Calculated properties

| crystal | space group | system | functional | remark | result | measured |
|---|---|---|---|---|---|---|
| M-yttrium tantalate | - | titanium atom occupying an yttrium lattice site, 25% Ti doping | r²SCAN | - | calculated largest energy gap near the Fermi level 2.663 eV; calculated occupied-unoccupied gap 0.758 eV | undoped YTaO4 (C2/c): band gap = 5.0 eV (transmittance) |
| BrCd2ClH2O2 | P3m1, No. 156 | sulfur atom occupying a bromine lattice site, 11.1% S doping | HSE | - | calculated largest energy gap near the Fermi level 2.135 eV; calculated occupied-unoccupied gap 0.000 eV; total spin magnetic moment of the cell 1 Bohr magnetons; max. atomic spin moment m_s 0.485 Bohr magnetons | - |
| ordered Mg0.4Cd0.2Zn0.4O | R3m, No. 160 | neutral cadmium antisite on the magnesium site (site 2 of 2), 30-atom host supercell | HSE06@PBE | - | calculated largest energy gap near the Fermi level 2.003 eV; calculated occupied-unoccupied gap 2.003 eV | - |
| willemite-II silicon nitride | I-43d, No. 220 | - | GGA-PBE | - | calculated largest energy gap near the Fermi level 4.117 eV; calculated occupied-unoccupied gap 4.117 eV | Si3N4 (amorphous): band gap = 5.0 eV (stoichiometric) |
| BC8 carbon | - | substitutional boron atom, on 1 of 32 sublattice sites | DFT-LDA | - | calculated largest energy gap near the Fermi level 2.150 eV; calculated occupied-unoccupied gap 0.000 eV | undoped C (diamond, Fd-3m): band gap = 5.4 eV (0 K) |
| Cd3SSeTe | Imm2, No. 44 | neutral vacancy on the cadmium sublattice (next to 2 S and 2 Se), 30-atom host supercell | DFT-LDA | doubtful | calculated largest energy gap near the Fermi level 0.477 eV | - |
| Hf2N2S | P-3m1, No. 164 | - | HSE | - | calculated largest energy gap near the Fermi level 1.732 eV; calculated occupied-unoccupied gap 1.732 eV | - |
| ordered Hg0.5Mg0.5Se | P63mc, No. 186 | - | GGA-PBEsol | - | calculated largest energy gap near the Fermi level 0.220 eV; calculated occupied-unoccupied gap 0.220 eV | - |
| ordered AlP0.5As0.5 | Cm, No. 8 | cadmium atom occupying an aluminum lattice site (site 5 of 6), 8.33% Cd doping | r²SCAN | - | calculated largest energy gap near the Fermi level 1.388 eV; calculated occupied-unoccupied gap 0.000 eV | - |
| Al8As7Bi | Pmm2, No. 25 | neutral aluminum antisite on the arsenic site (site 3 of 5), 32-atom host supercell | HSE | - | calculated largest energy gap near the Fermi level 0.747 eV; calculated occupied-unoccupied gap 0.000 eV; max. atomic spin moment m_s 0.001 Bohr magnetons | - |
| HfPtS2Se2 | Pm, No. 6 | - | HSE03 | - | calculated largest energy gap near the Fermi level 1.121 eV; calculated occupied-unoccupied gap 1.121 eV | - |
| ordered Mg2Ge0.5Si0.5O4 | P3m1, No. 156 | neutral germanium antisite on the magnesium site (site 1 of 2), 28-atom host supercell | HSE06@PBE | - | calculated largest energy gap near the Fermi level 3.257 eV; calculated occupied-unoccupied gap 3.257 eV | - |
| LiF | Fm-3m | neutral F vacancy, 54-atom cell | r²SCAN | - | calculated largest energy gap near the Fermi level 6.139 eV; calculated occupied-unoccupied gap 1.734 eV | undoped LiF (rock salt, Fm-3m): band gap = 13.7 eV (mostly low-temperature values) |
| S6Ti2Zr | P-3m1, No. 164 | - | HSEsol | - | calculated largest energy gap near the Fermi level 0.831 eV; calculated occupied-unoccupied gap 0.831 eV | - |
| Al3AsB2P4 | R3m, No. 160 | silicon atom occupying a phosphorus lattice site (site 2 of 4), on 1 of 16 sublattice sites | r2SCAN+D3(BJ) | doubtful: the moment doesn't fit the electron count, so bands are partly filled on this k-mesh | calculated largest energy gap near the Fermi level 0.511 eV; calculated occupied-unoccupied gap 0.000 eV | - |
| ordered GaP0.5As0.5 | C2, No. 5 | selenium atom occupying a phosphorus lattice site (site 3 of 3), on 1 of 9 sublattice sites | DFT-LDA | - | calculated largest energy gap near the Fermi level 0.523 eV; calculated occupied-unoccupied gap 0.000 eV | undoped GaP0.5As0.5 (alloy, F-43m): band gap = 2.0 eV (300 K) |
| O7ScSi2Y | C2, No. 5 | - | HSEsol | - | calculated largest energy gap near the Fermi level 6.609 eV; calculated occupied-unoccupied gap 6.609 eV | - |
| NiAs-type magnesium telluride | P63/mmc, No. 194 | bismuth atom occupying a tellurium lattice site, on 1 of 24 sublattice sites | DFT-LDA | - | calculated largest energy gap near the Fermi level 0.576 eV; calculated occupied-unoccupied gap 0.000 eV | undoped MgTe (phase not stated): band gap = 3.5 eV (approximate) |
| Ga4P3As | P-4m2 | Al substituting for Ga (next to 2 As and 2 P), 1 in 16 | GGA-PBE | - | calculated largest energy gap near the Fermi level 1.394 eV; calculated occupied-unoccupied gap 1.394 eV | GaP0.75As0.25 (alloy, F-43m): band gap = 2.12 eV (300 K, indirect, single-crystal epitaxial film, optical measurement) |
| zinc aluminate spinel | Fd-3m, No. 227 | neutral vacancy on the oxygen sublattice, 28-atom host supercell | HSE06@PBE | - | calculated largest energy gap near the Fermi level 3.578 eV; calculated occupied-unoccupied gap 3.578 eV | - |
| GeSb2Se4 | - | neutral vacancy on the selenium sublattice (site 2 of 4) in a sheet, 28-atom host supercell | PBE0@PBE | - | calculated largest energy gap near the Fermi level 1.014 eV; calculated occupied-unoccupied gap 1.014 eV | - |
| H3O9P3Sc2 | P63/m, No. 176 | neutral vacancy on the oxygen sublattice (2-fold site), 34-atom host supercell | r2SCAN0 | - | calculated largest energy gap near the Fermi level 5.672 eV; calculated occupied-unoccupied gap 5.672 eV | - |
| hexagonal gallium(III) nitride | - | neutral gallium interstitial, 36-atom host supercell | GGA-PBE | - | calculated largest energy gap near the Fermi level 0.748 eV; calculated occupied-unoccupied gap 0.000 eV | undoped GaN (wurtzite, P63mc): band gap = 3.44 eV (300 K) |
| ordered Mg0.4Zn0.6S | Cm, No. 8 | arsenic atom occupying a sulfur lattice site (site 1 of 5), on 1 of 15 sublattice sites | PBE+D3 | - | calculated largest energy gap near the Fermi level 1.218 eV; calculated occupied-unoccupied gap 0.036 eV | - |
| LaNb2O8Y | C2, No. 5 | neutral vacancy on the oxygen sublattice (site 1 of 4), 24-atom host supercell | GGA-PBE | - | calculated largest energy gap near the Fermi level 2.588 eV; calculated occupied-unoccupied gap 0.895 eV | - |
| ordered YTa0.5Nb0.5O4 | C2, No. 5 | - | PW91 | - | calculated largest energy gap near the Fermi level 3.651 eV; calculated occupied-unoccupied gap 3.651 eV | - |
| spinel cadmium gallate | - | - | PBE0@PBE | - | calculated largest energy gap near the Fermi level 3.764 eV; calculated occupied-unoccupied gap 3.764 eV | band gap = 3.5 eV (powder, diffuse reflectance) |
| ordered W0.5Mo0.5S2 | P-6m2, No. 187 | -3% biaxial strain in the (0001) plane | r2SCAN0 | - | calculated largest energy gap near the Fermi level 2.322 eV; calculated occupied-unoccupied gap 2.322 eV | unstrained W0.5Mo0.5S2 (alloy, P63/mmc): band gap = 1.4 eV (photoluminescence at ambient conditions) |
| GeN4Si2 | P21/m, No. 11 | neutral silicon antisite on the germanium site, 28-atom host supercell | HSE06@PBE | - | calculated largest energy gap near the Fermi level 5.053 eV; calculated occupied-unoccupied gap 5.053 eV | - |
| AlInO3 | R3c, No. 161 | neutral indium antisite on the aluminum site, 40-atom host supercell | GGA-PBE | - | calculated largest energy gap near the Fermi level 2.276 eV; calculated occupied-unoccupied gap 2.276 eV | - |
| 15R-silicon carbide | - | - | GGA-PBE | - | calculated largest energy gap near the Fermi level 1.965 eV; calculated occupied-unoccupied gap 1.965 eV | band gap = 3.0 eV (15R, indirect) |
| Al2H2O3S | - | two-dimensional crystal | HSE06@PBE | - | calculated largest energy gap near the Fermi level 2.517 eV; calculated occupied-unoccupied gap 2.517 eV | - |